First-principles data

Calculations on TiSiSe (#129) with PET-OMAD-S (machine-learned potential) yield an elastic constant C44 of 86.18 GPa, a Poisson's ratio (Hill average) of 0.227, a longitudinal speed of sound in a polycrystal of 6.375 km/s, a transverse speed of sound in a polycrystal of 3.791 km/s and an elastic Debye temperature of 498.9 K.
Calculations on Heusler HfNi$_{2}$Al with GGA-PBEsol yield an elastic constant C44 of 56.88 GPa, a Poisson's ratio (Hill average) of 0.363, a longitudinal speed of sound in a polycrystal of 4.989 km/s, a transverse speed of sound in a polycrystal of 2.316 km/s and an elastic Debye temperature of 325.2 K. In experiments on HfNi2Al (Fm-3m), the Debye temperature is 287 K (calorimetric, low-temperature specific heat).
Calculations on Ta$_{2}$Re$_{3}$ (#166) with PET-OMat-S (machine-learned potential) yield an elastic constant C44 of 133.1 GPa, a Poisson's ratio (Hill average) of 0.299, a longitudinal speed of sound in a polycrystal of 4.903 km/s, a transverse speed of sound in a polycrystal of 2.624 km/s and an elastic Debye temperature of 344.8 K.
With GGA-PBE, we obtain for Cu (Fm-3m) an elastic constant C44 of 85.69 GPa, a Drude plasma energy (mean over directions) of 9.097 eV, a resistivity times mean free path, ρλ (mean over directions) of 6.732 10⁻¹⁶ Ω m², a Poisson's ratio (Hill average) of 0.335, a longitudinal speed of sound in a polycrystal of 4.928 km/s and a transverse speed of sound in a polycrystal of 2.455 km/s. As measured, it has a C44 of 75 GPa (single crystal, 300 K), a plasma energy of 8.8 eV (Drude fit to optical data), a Poisson's ratio of 0.36 (commercially pure), a longitudinal speed of sound of 4759 m/s (annealed) and a transverse speed of sound of 2270 m/s, or 2.27 km/s (298 K, rolled).
With PET-OMat-S (machine-learned potential), we obtain for CaMg$_{2}$P$_{2}$ (#164) an elastic constant C44 of 43.45 GPa, a Poisson's ratio (Hill average) of 0.211, a longitudinal speed of sound in a polycrystal of 6.932 km/s, a transverse speed of sound in a polycrystal of 4.194 km/s and an elastic Debye temperature of 494.2 K.
With SevenNet-l3i5 (machine-learned potential), we obtain for NiAl$_{5}$ (#123) an elastic constant C44 of 19.70 GPa, a Poisson's ratio (Hill average) of 0.377, a longitudinal speed of sound in a polycrystal of 6.274 km/s, a transverse speed of sound in a polycrystal of 2.785 km/s and an elastic Debye temperature of 381.4 K.
With PET-OMat-S (machine-learned potential), we obtain for Mo$_{2}$RhAl$_{5}$ (#123) an elastic constant C44 of 70.98 GPa, a Poisson's ratio (Hill average) of 0.312, a longitudinal speed of sound in a polycrystal of 6.403 km/s, a transverse speed of sound in a polycrystal of 3.348 km/s and an elastic Debye temperature of 451.0 K.
Calculations on BeZn$_{2}$Se$_{3}$ (#119) with PET-OMAD-S (machine-learned potential) yield an elastic constant C44 of 43.48 GPa, a Poisson's ratio (Hill average) of 0.286, a longitudinal speed of sound in a polycrystal of 4.678 km/s, a transverse speed of sound in a polycrystal of 2.559 km/s and an elastic Debye temperature of 310.7 K.
With PET-MAD-S 1.6 (machine-learned potential), we obtain for MgGeN2 (R3m) an elastic constant C44 of 64.25 GPa, a Poisson's ratio (Hill average) of 0.251, a longitudinal speed of sound in a polycrystal of 7.491 km/s, a transverse speed of sound in a polycrystal of 4.321 km/s and an elastic Debye temperature of 624.9 K.
Calculations on Ta2NbRu3 (P4/mmm) with PET-OMAD-S (machine-learned potential) yield an elastic constant C44 of 67.83 GPa, a Poisson's ratio (Hill average) of 0.366, a longitudinal speed of sound in a polycrystal of 4.824 km/s, a transverse speed of sound in a polycrystal of 2.217 km/s and an elastic Debye temperature of 297.8 K.
With PET-OMAD-S (machine-learned potential), we obtain for Pb$_{3}$STe$_{2}$ (#164) an elastic constant C44 of 39.60 GPa, a Poisson's ratio (Hill average) of 0.315, a longitudinal speed of sound in a polycrystal of 2.939 km/s, a transverse speed of sound in a polycrystal of 1.529 km/s and an elastic Debye temperature of 162.7 K.
With PET-OMat-S (machine-learned potential), we obtain for calcite lutetium orthoborate an elastic constant C44 of 67.15 GPa, a Poisson's ratio (Hill average) of 0.303, a longitudinal speed of sound in a polycrystal of 5.915 km/s, a transverse speed of sound in a polycrystal of 3.146 km/s and an elastic Debye temperature of 466.0 K.
Calculations on Fe$_{2}$ZrSi$_{2}$ (#139) with PET-OMAD-S (machine-learned potential) yield an elastic constant C44 of 96.31 GPa, a Poisson's ratio (Hill average) of 0.302, a longitudinal speed of sound in a polycrystal of 6.761 km/s, a transverse speed of sound in a polycrystal of 3.602 km/s and an elastic Debye temperature of 504.0 K.
With r²SCAN, we obtain for Ag (Fm-3m) an elastic constant C44 of 45.06 GPa, a Drude plasma energy (mean over directions) of 9.338 eV, a resistivity times mean free path, ρλ (mean over directions) of 8.497 10⁻¹⁶ Ω m², a Poisson's ratio (Hill average) of 0.370, a longitudinal speed of sound in a polycrystal of 3.715 km/s and a transverse speed of sound in a polycrystal of 1.685 km/s. In the lab, it shows a C44 of 46 GPa (single crystal, 300 K), a plasma energy of 9.2 eV (Drude plasma energy), a Poisson's ratio of 0.38 (298 K), a longitudinal speed of sound of 3.77 km/s (cubic, 0 K) and a transverse speed of sound of 1.59 km/s (293 K, isotropic solid).
With PET-OMAD-S (machine-learned potential), we obtain for CaCu5-type YCu$_{5}$ (#191) an elastic constant C44 of 44.77 GPa, a Poisson's ratio (Hill average) of 0.321, a longitudinal speed of sound in a polycrystal of 4.704 km/s, a transverse speed of sound in a polycrystal of 2.415 km/s and an elastic Debye temperature of 331.9 K.
Calculations on BeAu (Pm-3m) with GGA-PBEsol yield an elastic constant C44 of 66.98 GPa, a Poisson's ratio (Hill average) of 0.355, a longitudinal speed of sound in a polycrystal of 4.191 km/s, a transverse speed of sound in a polycrystal of 1.986 km/s and an elastic Debye temperature of 286.3 K. Experiment gives BeAu (B20 (FeSi type), P213) a Debye temperature of 295 K (calorimetric, low-temperature heat capacity).
With GGA-PBEsol, we obtain for YZnPb (F-43m) an elastic constant C44 of 11.77 GPa, a Poisson's ratio (Hill average) of 0.370, a longitudinal speed of sound in a polycrystal of 3.116 km/s, a transverse speed of sound in a polycrystal of 1.414 km/s and an elastic Debye temperature of 163.5 K.
With PET-OMAD-S (machine-learned potential), we obtain for CSiGe$_{2}$ (#115) an elastic constant C44 of 90.42 GPa, a Poisson's ratio (Hill average) of 0.252, a Vickers hardness (empirical estimate) of 9.899 GPa, a longitudinal speed of sound in a polycrystal of 6.469 km/s, a transverse speed of sound in a polycrystal of 3.723 km/s and an elastic Debye temperature of 485.8 K.
With PET-OMat-S (machine-learned potential), we obtain for ZrWN (P3m1) an elastic constant C44 of 72.42 GPa, a Poisson's ratio (Hill average) of 0.323, a longitudinal speed of sound in a polycrystal of 5.476 km/s, a transverse speed of sound in a polycrystal of 2.800 km/s and an elastic Debye temperature of 387.1 K.
Calculations on In2PAs (P-4m2) with PET-OMAD-S (machine-learned potential) yield an elastic constant C44 of 37.69 GPa, a Poisson's ratio (Hill average) of 0.295, a Vickers hardness (empirical estimate) of 4.239 GPa, a longitudinal speed of sound in a polycrystal of 4.306 km/s, a transverse speed of sound in a polycrystal of 2.323 km/s and an elastic Debye temperature of 258.1 K.
With GGA-PBEsol, we obtain for rock-salt HfN (Fm-3m) an elastic constant C44 of 125.5 GPa, a Poisson's ratio (Hill average) of 0.255, a longitudinal speed of sound in a polycrystal of 6.082 km/s, a transverse speed of sound in a polycrystal of 3.490 km/s and an elastic Debye temperature of 513.2 K. When it is measured, the C44 is 150 GPa (295 K, neutron scattering), the Poisson's ratio is 0.25 (cubic) and the Debye temperature is 421 K (B1, calorimetric, computed per mole of metal atoms only, low-temperature specific heat).
With GGA-PBEsol, we obtain for Pt (platinum) (#225) an elastic constant C44 of 80.51 GPa, a Poisson's ratio (Hill average) of 0.391, a longitudinal speed of sound in a polycrystal of 4.200 km/s, a transverse speed of sound in a polycrystal of 1.774 km/s and an elastic Debye temperature of 242.1 K. When Pt (Fm-3m) is measured, the C44 is 76.5 GPa (fcc), the Poisson's ratio is 0.39, the longitudinal speed of sound is 3.96 km/s (298 K), the transverse speed of sound is 1.67 km/s (298 K) and the Debye temperature is 230 K (approximate value).
Calculations on rock-salt SrS (Fm-3m) with GGA-PBEsol yield an elastic constant C44 of 26.20 GPa, a Poisson's ratio (Hill average) of 0.233, a longitudinal speed of sound in a polycrystal of 5.160 km/s, a transverse speed of sound in a polycrystal of 3.044 km/s and an elastic Debye temperature of 336.5 K.
With GGA-PBE, we obtain for rock-salt hafnium monoboride (#225) an elastic constant C44 of 55.65 GPa, a Poisson's ratio (Hill average) of 0.282, a longitudinal speed of sound in a polycrystal of 5.112 km/s, a transverse speed of sound in a polycrystal of 2.817 km/s and an elastic Debye temperature of 386.6 K.
Calculations on NiAs-type titanium monoarsenide with PET-OMAD-S (machine-learned potential) yield an elastic constant C44 of 126.6 GPa, a Poisson's ratio (Hill average) of 0.297, a longitudinal speed of sound in a polycrystal of 5.643 km/s, a transverse speed of sound in a polycrystal of 3.032 km/s and an elastic Debye temperature of 391.6 K.
Calculations on alpha-magnesium dihydride (#136) with PET-OMAD-S (machine-learned potential) yield an elastic constant C44 of 32.37 GPa, a Poisson's ratio (Hill average) of 0.261, a longitudinal speed of sound in a polycrystal of 8.041 km/s, a transverse speed of sound in a polycrystal of 4.571 km/s and an elastic Debye temperature of 701.6 K.
Calculations on Ga$_{2}$AlNAs$_{2}$ (#119) with GGA-PBEsol yield an elastic constant C44 of 54.90 GPa, a Poisson's ratio (Hill average) of 0.281, a Vickers hardness (empirical estimate) of 7.026 GPa, a longitudinal speed of sound in a polycrystal of 5.543 km/s, a transverse speed of sound in a polycrystal of 3.061 km/s and an elastic Debye temperature of 384.6 K.
Calculations on HfNbCN (#156) with SevenNet-l3i5 (machine-learned potential) yield an elastic constant C44 of 125.3 GPa, a Poisson's ratio (Hill average) of 0.303, a longitudinal speed of sound in a polycrystal of 6.710 km/s, a transverse speed of sound in a polycrystal of 3.566 km/s and an elastic Debye temperature of 522.0 K.
With GFN1-xTB (tight binding), we obtain for V$_{3}$HfCN$_{3}$ (#99) an elastic constant C44 of 84.65 GPa, a Poisson's ratio (Hill average) of 0.290, a longitudinal speed of sound in a polycrystal of 6.313 km/s, a transverse speed of sound in a polycrystal of 3.436 km/s and an elastic Debye temperature of 551.1 K.
With PET-OMAD-S (machine-learned potential), we obtain for LaYRu6B4 (P6/mmm) an elastic constant C44 of 96.77 GPa, a highest zone-centre vibration of the computed cell of 682.9 cm⁻¹, an energy of mixing from YRu3B2 and LaRu3B2 in the P6/mmm structure of 14.43 meV/atom, a Poisson's ratio (Hill average) of 0.326, a longitudinal speed of sound in a polycrystal of 5.969 km/s and a transverse speed of sound in a polycrystal of 3.033 km/s.
Calculations on chalcopyrite copper gallium ditelluride (#122) with PET-OMAD-S (machine-learned potential) yield an elastic constant C44 of 30.81 GPa, a Poisson's ratio (Hill average) of 0.315, a longitudinal speed of sound in a polycrystal of 3.724 km/s, a transverse speed of sound in a polycrystal of 1.935 km/s and an elastic Debye temperature of 215.1 K. Experimentally, CuGaTe2 (I-42d) has a longitudinal speed of sound of 3.817 km/s, a transverse speed of sound of 2.072 km/s and a Debye temperature of 183 K (chalcopyrite).
Calculations on B2 BePd (Pm-3m) with GGA-PBE yield an elastic constant C44 of 79.41 GPa, a Drude plasma energy (mean over directions) of 7.068 eV, a resistivity times mean free path, ρλ (mean over directions) of 7.784 10⁻¹⁶ Ω m², a Poisson's ratio (Hill average) of 0.336, a longitudinal speed of sound in a polycrystal of 5.563 km/s and a transverse speed of sound in a polycrystal of 2.767 km/s.